Computed values

Q: What does PET-MAD-S 1.6 (machine-learned potential) give for chalcopyrite copper aluminum disulfide (+1% uniaxial strain along [001])?
A: The strain-induced change in total energy is 0.328 meV/atom and the uniaxial stress (tension positive) is 0.568 GPa.

Task: estimate the r2SCAN meta-GGA result for tetragonal Zn2SnGeN4 (I-4, #82) (+0.5% uniaxial strain along [001]).
Answer: strain-induced change in total energy 0.131 meV/atom and uniaxial stress (tension positive) 0.681 GPa

Q: What does revM11 give for tetragonal BeIn2SiN4 (I-42m, #121)?
A: The calculated band-gap energy is 8.13 eV.

Q: What does r2SCAN meta-GGA give for orthorhombic magnesium cyanamide (Pnma, #62)?
A: The calculated direct gap E_g,dir is 4.916 eV.

Task: estimate the HSE06 hybrid DFT result for tetragonal Ga4PAsSb2 (P-4m2, #115).
Answer: calculated direct gap E_g,dir 0.726 eV and hole effective mass (harmonic mean over directions) 0.117 m₀

Q: What does r2SCAN+D4 give for orthorhombic BaAlGaSe4 (Ama2, #40) (remark: doubtful: it includes the strain energy of another functional's geometry)?
A: The formation enthalpy is -1.40 eV/atom.

Q: What does Stillinger-Weber (force field) give for Hg2ZnSeTe2 (Imm2) (at 3 GPa) (remark: without LO-TO splitting)?
A: The highest Γ-point phonon frequency is 309 cm⁻¹.

Q: What does r2SCAN meta-GGA give for monoclinic In3Al2Sb5 (Cm, #8)?
A: The formation enthalpy is -0.25 eV/atom.

Q: What does HSE06 hybrid DFT give for rhombohedral GaAl3BP5 (R3m, #160) (+2% biaxial strain in the (0001) plane)?
A: The calculated direct gap E_g,dir is 1.518 eV.

Task: estimate the HSE06 hybrid DFT result for tetragonal Mo4Ag (I4/m, #87).
Answer: calculated band-gap energy 0.00 eV

Task: estimate the DFT-LDA result for tetragonal MgZnSe2 (I-42d, #122).
Answer: effective mass of electrons 0.14 m₀

Task: estimate the G0W0+BSE result for monoclinic sulfur trioxide (P2_1/c, #14) (+3% biaxial strain in the (010) plane, other dimensions held).
Answer: exciton binding energy (lowest direct state) 2.460 eV, energy of the first bright exciton 7.830 eV and refractive index at λ = 589 nm from the Bethe–Salpeter equation 1.571

Task: estimate the DFT-LDA result for PtAg2CuAl4 (P3m1).
Answer: formation enthalpy -0.36 eV/atom

Task: estimate the HSE06 hybrid DFT result for zinc-blende gallium nitride (F-43m, #216) (+2.25% uniaxial strain along [111]).
Answer: calculated band-gap energy 2.82 eV
As measured, unstrained GaN (β, F-43m) has a band gap of 3.23 eV (300 K, direct).

Task: estimate the PET-OMat-S (machine-learned potential) result for cubic titanium carbide (+0.5% uniaxial strain along [110]).
Answer: frequency of the lowest Γ-point optical mode (negative values denote imaginary frequencies) 460.2 cm⁻¹

Q: What does DFT-LDA give for orthorhombic Cd2HgZnSe3S (Pmm2, #25) (+2.4% biaxial strain in the (001) plane, other dimensions held) (remark: doubtful: the gap is so narrow that the bands may be crossed or inverted)?
A: The calculated direct gap E_g,dir is 0.058 eV.

Q: What does rMGGAC give for tetragonal Na2MgSnSe4 (I-4, #82) (at 1 GPa) (remark: doubtful: the run may have ended in a false, metastable or unconverged electronic or spin state)?
A: The calculated band-gap energy is 2.91 eV.

Q: What does r2SCAN meta-GGA give for tetragonal GeSi4 (I-4m2, #119) (at 0.5 GPa)?
A: The frequency of the lowest Γ-point optical mode (negative values denote imaginary frequencies) is 89.18 cm⁻¹.

Q: What does PET-OMAD-S (machine-learned potential) give for Sr3CuAg2As3 (R32) (-3% biaxial strain in the (10-10) plane, other dimensions held)?
A: The frequency of the lowest Γ-point optical mode (negative values denote imaginary frequencies) is 61.53 cm⁻¹.

Q: What does optB88-vdW give for cubic CoCuAl2 (Fm-3m, #225) (on the lattice of IrCuAl2)?
A: The calculated band-gap energy is 0.00 eV.

Task: estimate the HSE06 hybrid DFT result for SrLiBi (P63/mmc) (remark: doubtful).
Answer: effective mass of electrons 0.33 m₀

Q: What does HSE06 hybrid DFT give for trigonal Zr2Pd4ZnAl (P-3m1, #164)?
A: The cell volume per atom is 17.0 Å^3/atom.

Task: estimate the HSE06 hybrid DFT result for rhombohedral SnCd3S2Se2 (R3m, #160) (remark: doubtful).
Answer: calculated band-gap energy 0.23 eV

Task: estimate the HSE06 hybrid DFT result for tetragonal Rb2CdO2 (I4/mmm, #139).
Answer: length of lattice vector a 4.160 Å, cell parameter along the c axis 14.52 Å, crystal density 4.168 g/cm3 and mean nearest-neighbour distance 2.306 Å

Q: What does DFT (PBEsol) give for hexagonal MoAl5 (P-62m, #189)?
A: The cell volume per atom is 15.3 Å^3/atom.
In experiments on MoAl5 (R-3c), the volume is 15.47 Å³/atom (diffraction).

Q: What does WC give for tetragonal Ti2FeH2 (I4/mmm, #139)?
A: The calculated band-gap energy is 0.00 eV.

Q: What does DFT (PBEsol) give for trigonal Cs3NaW2O8 (P-3m1, #164)?
A: The B_0 is 26 GPa.

Q: What does DFT-LDA give for BaSrZn2O4 (Pmn21) (remark: doubtful: the reference from which the result counts may be unsound)?
A: The E_mix (ref. SrZnO2 and BaZnO2, both Pnma) is 19.05 meV/atom.

Task: estimate the DFT (PBEsol) result for gold (+1.5% biaxial strain in the (111) plane) (remark: doubtful).
Answer: strain-induced change in total energy 2.672 meV/atom

Task: estimate the HSE06+D3(BJ) result for rhombohedral gallium(II) sulfide (R3m, #160) (+1.5% biaxial strain in the (0001) plane).
Answer: calculated direct gap E_g,dir 2.377 eV
In the lab, unstrained GaS (P63/mmc) shows a smallest direct gap of 2.92 eV (modulated reflectance at room temperature).

Q: What does r2SCAN meta-GGA give for Zr3Mn3Co3SiGe2 (Imm2)?
A: The hole effective mass (harmonic mean over directions) is 0.466 m₀, the highest Γ-point phonon frequency of the simulation cell is 323.9 cm⁻¹ and the E_mix (ref. ZrMnCoGe and ZrMnCoSi, both F-43m) is -0.316 meV/atom.

Task: estimate the r2SCAN meta-GGA result for rhombohedral Cd5SSe3Te (R3m, #160).
Answer: cell volume per atom 29.3 Å^3/atom